orthorhombic RhSn4 in Pmma, #51 by r²SCAN -> cell volume per atom 24.4 Å³ per atom
tetragonal BFe4P in I422, #97 by r²SCAN -> cell volume per atom 10.2 Å³ per atom
Cs5CuNi2O8 in Immm by r2SCAN+U -> cell volume per atom 23.3 Å³ per atom
Tl2MgMnO6 in R-3 by r²SCAN -> cell volume per atom 11.2 Å³ per atom
rhombohedral Ba2BiH in R-3m, #166 by r²SCAN -> cell volume per atom 35.2 Å³ per atom
rhombohedral Bi2Li4Sr in R-3m, #166 by r²SCAN -> cell volume per atom 24.6 Å³ per atom
SrCaCr2P2 in P4mm by r²SCAN -> cell volume per atom 20.6 Å³ per atom
hexagonal Fe3MgNi3P4 in P-6m2, #187 by r²SCAN -> cell volume per atom 11.9 Å³ per atom
tetragonal AsSiTi in I4/mmm, #139 by r²SCAN -> cell volume per atom 15.8 Å³ per atom
rhombohedral Al(SeO3)Br·6H2O in R3, #146 by r2SCAN+rVV10 -> cell volume per atom 9.3 Å³ per atom
Nb3Ni9Al4 in Pm-3m by GGA-PBE -> cell volume per atom 13.0 Å³ per atom
RaTe in Fm-3m by r²SCAN -> cell volume per atom 48.0 Å³ per atom
NH4P in P-1 by r2SCAN+D4 -> cell volume per atom 10.7 Å³ per atom
HgFeI4 in I222 by r2SCAN+U+rVV10 -> cell volume per atom 38.9 Å³ per atom
ZnTe in F-43m by r2SCANh -> cell volume per atom 28.6 Å³ per atom [experiment: volume = 28.08 Å³/atom (diffraction)]
tetragonal Cl5Cs3Ni in I4/mcm, #140 by r2SCAN+U -> cell volume per atom 34.9 Å³ per atom
monoclinic Ni2O3 in C2/m, #12 by r²SCAN -> cell volume per atom 9.2 Å³ per atom
monoclinic Gd5KS6 in C2/m, #12 by r²SCAN -> cell volume per atom 22.8 Å³ per atom
KAl(SO4)2 in P-3 by HSE -> cell volume per atom 13.3 Å³ per atom [experiment: KAl(SO4)2 (P321): volume = 12.72 Å³/atom (diffraction)]
monoclinic F7Lu2Rb in C2/m, #12 by r2SCAN+rVV10 -> cell volume per atom 12.8 Å³ per atom
tetragonal STa9 in P4/nmm, #129 by r2SCAN+rVV10 -> cell volume per atom 17.6 Å³ per atom
Sc4Ir11B5 in P4/m by GGA-PBE -> cell volume per atom 13.6 Å³ per atom
rhombohedral Sb2Te3 in R-3m by r2SCAN+D3 -> cell volume per atom 32.8 Å³ per atom [experiment: volume = 31.97 Å³/atom (302 K, diffraction)]
Hf3N4 in Cm by GGA-PBE -> cell volume per atom 18.4 Å³ per atom [experiment: Hf3N4 (I-43d): volume = 10.75 Å³/atom (diffraction)]
cubic Ba2LuO6U in Fm-3m, #225 by GGA-PBE -> cell volume per atom 16.6 Å³ per atom
tetragonal ordered Cs0.2Rb0.8Br in I4/mmm, #139 by r2SCAN+rVV10 -> cell volume per atom 41.7 Å³ per atom
tetragonal Mn2NiP in P4/nmm, #129, without spin polarization by r2SCAN+rVV10 -> cell volume per atom 10.3 Å³ per atom
RbNdTe2 in R-3m by r²SCAN -> cell volume per atom 39.9 Å³ per atom [experiment: volume = 38.70 Å³/atom (diffraction)]
hexagonal BSeTiY in P63mc, #186 by GGA-PBE -> cell volume per atom 17.9 Å³ per atom
monoclinic Ge2Lu2O7 in C2/m, #12 by r²SCAN -> cell volume per atom 13.6 Å³ per atom [experiment: Ge2Lu2O7 (P41212): volume = 12.43 Å³/atom (diffraction)]
CuCrP2Se6 in R3 by GGA-PBE -> cell volume per atom 26.7 Å³ per atom
GdTe2 in Cmcm by r²SCAN -> cell volume per atom 31.6 Å³ per atom